First-principles data

Task: estimate the RPBE result for rutile ZnF₂ in P4₂/mnm.
Answer: static dielectric constant ε_0 9.5

Q: What does r2SCAN+rVV10 give for zinc-blende BeTe?
A: The static dielectric constant ε_0 is 8.1.

Measurements on BiTaO4 (phase not stated) find a static permittivity of 43.5 (ceramic, microwave frequency).
Task: estimate the DFT (LDA) result for orthorhombic BiTaO₄.
Answer: static dielectric constant ε_0 57.1

Experimentally, BN (F-43m) has a static permittivity of 7.1 (300 K, infrared reflectivity).
Task: estimate the r2SCAN0 result for BN in F4̄3m.
Answer: static dielectric constant ε_0 6.7

Experiment gives CaF2 (Fm-3m) a static permittivity of 6.85 (at audio frequency).
Q: What does B3LYP give for CaF2 in Fm-3m?
A: The static dielectric constant ε_0 is 7.7.

Experiment gives K2Mo3O10 (C2/c) a static permittivity of 5.6 (ceramic, microwave, sintered at 520 C).
Q: What does PBE+D3 give for K2Mo3O10 in C2/c?
A: The static dielectric constant ε_0 is 8.9.

Experimentally, BaGd2CuO5 (Pnma) has a static permittivity of 16 (at 11.05 GHz).
Task: estimate the revPBE result for BaGd2CuO5 in Pnma.
Answer: static dielectric constant ε_0 28.4

In experiments on Ca(Al0.5Ta0.5)O3 (alloy, perovskite, P21/c), the static permittivity is 20 (ceramic, microwave frequency).
Q: What does RPBE give for double perovskite Ca₂AlTaO₆?
A: The static dielectric constant ε_0 is 27.1.

In experiments on CaS (Fm-3m), the static permittivity is 9.3.
Task: estimate the RPBE result for rock-salt CaS in Fm3̄m.
Answer: static dielectric constant ε_0 13.0

As measured, CdSe (P63mc) has a static permittivity of 10.6 (wurtzite, 300 K).
Task: estimate the BLYP result for wurtzite CdSe.
Answer: static dielectric constant ε_0 13.3

In experiments on BaSm2ZnO5 (Pnma), the static permittivity is 18.5 (ceramic, microwave frequency (GHz)).
Q: What does DFT-PBE give for barium samarium zinc oxide (BaSm₂ZnO₅) in Pnma?
A: The static dielectric constant ε_0 is 27.4.

Measurements on NiTiO3 (R-3) find a static permittivity of 17.8 (ceramic, microwave frequency (GHz)).
Q: What does HSE06+D3 give for ilmenite NiTiO₃ (remark: D3 may have made this false)?
A: The static dielectric constant ε_0 is 17.9.

In experiments on CaO (Fm-3m), the static permittivity is 11.8 (283 K, dielectric measurement at 2 MHz).
Task: estimate the DFT (LDA) result for rock-salt CaO in Fm-3m.
Answer: static dielectric constant ε_0 14.9

When CsPbBr3 (Pnma) is measured, the static permittivity is 20.5 (MHz dielectric measurement).
Task: estimate the DFT-PBEsol result for orthorhombic CsPbBr₃.
Answer: static dielectric constant ε_0 18.7

In the lab, CoTa2O6 (P42/mnm) shows a static permittivity of 29 (ceramic, at microwave frequency).
Task: estimate the revPBE+D3 result for trirutile CoTa₂O₆ (remark: D3 may have made this false).
Answer: static dielectric constant ε_0 36.7

Experiment gives MgO (Fm-3m) a static permittivity of 9.8 (periclase).
Task: estimate the HSE06+D3 result for magnesium oxide (MgO) in Fm3̄m.
Answer: static dielectric constant ε_0 9.0

As measured, Sr2YNbO6 (P21/c) has a static permittivity of 32 (ceramic, microwave frequency).
Q: What does DFT-PBEsol give for double perovskite Sr₂YNbO₆?
A: The static dielectric constant ε_0 is 32.6.

Measurements on MgF2 (P42/mnm) find a static permittivity of 5.5.
Q: What does DFT (LDA) give for rutile MgF2 in P42/mnm?
A: The static dielectric constant ε_0 is 5.2.

Experiment gives Zn2Te3O8 (C2/c) a static permittivity of 16.2 (polycrystal, microwave measurement).
Task: estimate the revPBE result for zincospiroffite (Zn₂Te₃O₈) (remark: it relaxed far from the starting structure).
Answer: static dielectric constant ε_0 13.4

Q: What does HSEsol give for HoFeO3 in Pnma?
A: The static dielectric constant ε_0 is 24.2.

Q: What does r2SCAN+U, with HSE06's ε∞ give for barium nickel fluoride (BaNiF₄) in Cmc2₁?
A: The static dielectric constant ε_0 is 9.9.

Experiment gives CeO2 (Fm-3m) a static permittivity of 26 (bulk).
Task: estimate the DFT-r2SCAN result for ceria (CeO2) in Fm-3m.
Answer: static dielectric constant ε_0 28.1

In the lab, SnS2 (P-3m1) shows a static permittivity of 6.2 (along c, infrared reflectivity).
Q: What does DFT (LDA) give for 2H-SnS₂ in P3̄m1?
A: The static dielectric constant ε_0 is 16.1.

Experimentally, MgS (Fm-3m) has a static permittivity of 11 (rock salt).
Q: What does r2SCAN+D4 give for rock-salt MgS in Fm3̄m?
A: The static dielectric constant ε_0 is 14.0.

As measured, CdCr2S4 (Fd-3m) has a static permittivity of 9.79 (spinel, 300 K).
Task: estimate the DFT (LDA) result for spinel CdCr₂S₄ in Fd3̄m.
Answer: static dielectric constant ε_0 15.6

Task: estimate the DFT-r2SCAN result for cubic BAs in F4̄3m.
Answer: static dielectric constant ε_0 9.4

Experiment gives TeO2 (P41212) a static permittivity of 23.4 (single crystal, 298 K).
Q: What does BLYP give for paratellurite (TeO₂)?
A: The static dielectric constant ε_0 is 25.2.

Measurements on LiNb3O8 (P21/c) find a static permittivity of 34.
Q: What does HSEsol give for lithium niobium oxide (LiNb₃O₈) in P2₁/c?
A: The static dielectric constant ε_0 is 33.0.

Q: What does r2SCANh give for cristobalite-like BPO₄?
A: The static dielectric constant ε_0 is 4.7.

Measurements on InP (F-43m) find a static permittivity of 12.5 (cubic, 298 K).
Task: estimate the DFT-HSE06 result for zinc-blende InP.
Answer: static dielectric constant ε_0 12.0

Experimentally, Co4Nb2O9 (P-3c1) has a static permittivity of 16.4 (ceramic, at microwave frequency).
Task: estimate the r2SCAN+U, with HSE06's ε∞ result for cobalt niobium oxide (Co₄Nb₂O₉) in P3̄c1.
Answer: static dielectric constant ε_0 18.1

As measured, Ca2AlNbO6 (P21/c) has a static permittivity of 27 (ceramic, at 7.02 GHz).
Q: What does DFT (LDA) give for Ca2AlNbO6 in P21/c?
A: The static dielectric constant ε_0 is 22.1.